First-principles data

Task: estimate the SevenNet-l3i5 (machine-learned potential) result for monoclinic aluminum niobate.
Answer: formation energy -2.76 eV per atom

Q: What does DFT-PBEsol give for Rh3Pt6ZnCd2 (space group C2/m)?
A: The formation energy is -0.20 eV per atom.

Task: estimate the SCAN result for Bi2O2Se (space group I4/mmm).
Answer: formation energy -0.93 eV per atom
Experiment gives it a formation enthalpy of -438 kJ/mol (give or take 0.035, at 298 K, from decomposition pressures).

Q: What does DFT-HSE06 give for LuIr2 (space group Fd-3m) (remark: doubtful: it includes the strain energy of another functional's geometry)?
A: The formation energy is -0.87 eV per atom.

Q: What does r2SCAN+SOC give for AlAs₆Ga₅ (space group P31m) (remark: doubtful: it includes the strain energy of another functional's geometry)?
A: The formation energy is -0.48 eV per atom.

Q: What does DFT-PBEsol give for BaGa2O4 (space group Ama2)?
A: The formation energy is -2.27 eV per atom.

Q: What does PET-MAD-S 1.6 (machine-learned potential) give for GeSSc₂ (space group R-3m)?
A: The formation energy is -1.52 eV per atom.

Task: estimate the LAK result for FeLaO₆Sr₂ (space group Fm-3m) (remark: not the ground state).
Answer: formation energy -2.63 eV per atom

Task: estimate the PET-OMAD-S (machine-learned potential) result for Li4CaN2 (space group I41/amd).
Answer: formation energy -0.56 eV per atom

Task: estimate the DFT-PBEsol result for Hg₈SeTe₇ (space group P-42m).
Answer: formation energy -0.15 eV per atom

Q: What does PET-MAD-S 1.6 (machine-learned potential) give for AlBi₂In (space group I-42d)?
A: The formation energy is -0.04 eV per atom.

Task: estimate the DFT-HSE06 result for LiYTe2 (space group P3m1) (remark: doubtful: it includes the strain energy of another functional's geometry).
Answer: formation energy -1.52 eV per atom

Q: What does DFT-HSE06 give for CePd₂Sb₂Zr (space group P-3m1) (remark: not the ground state)?
A: The formation energy is -1.26 eV per atom.

Task: estimate the BEEF-vdW result for AgIn₂Sc₃Se₈ (space group R3m).
Answer: formation energy -1.10 eV per atom

Task: estimate the DFT (LDA) result for AgCNS (space group R3m).
Answer: formation energy 0.24 eV per atom
As measured, AgCNS (thiocyanate, C2/c) has a formation enthalpy of 21 kcal/mol, or 0.228 eV/atom (298 K).

Q: What does DFT-PBEsol give for Cu₃In (space group P-6m2)?
A: The formation energy is 0.23 eV per atom.

Q: What does DFT-PBEsol give for gallium arsenate (space group I-4)?
A: The formation energy is -1.54 eV per atom.
In experiments on GaAsO4 (P3121), the formation enthalpy is -240.6 kcal/mol (298 K).

Q: What does PET-OMat-S+D3(BJ) (machine-learned potential) give for Ag₂MgS₄Si (space group I-42m)?
A: The formation energy is -0.71 eV per atom.

Q: What does DFT-PBEsol give for CoNi₃Sc₆Zn₂ (space group I4mm)?
A: The formation energy is -0.44 eV per atom.

Q: What does LAK give for AgAuLa₂ (space group R3m)?
A: The formation energy is -0.44 eV per atom.

Task: estimate the r2SCAN+D4 result for AlCu₂GaS₄ (space group I-4) (remark: doubtful: it includes the strain energy of another functional's geometry).
Answer: formation energy -0.90 eV per atom

Q: What does PET-OMAD-S (machine-learned potential) give for Sc3AlIr4 (space group Im-3m)?
A: The formation energy is -0.98 eV per atom.

Task: estimate the DFT-r2SCAN result for AsB₅P₂Sb₂ (space group C2).
Answer: formation energy -0.03 eV per atom

Task: estimate the r2SCAN+SOC result for AgBr₂Cl₄Na₂Tl (space group P1).
Answer: formation energy -1.26 eV per atom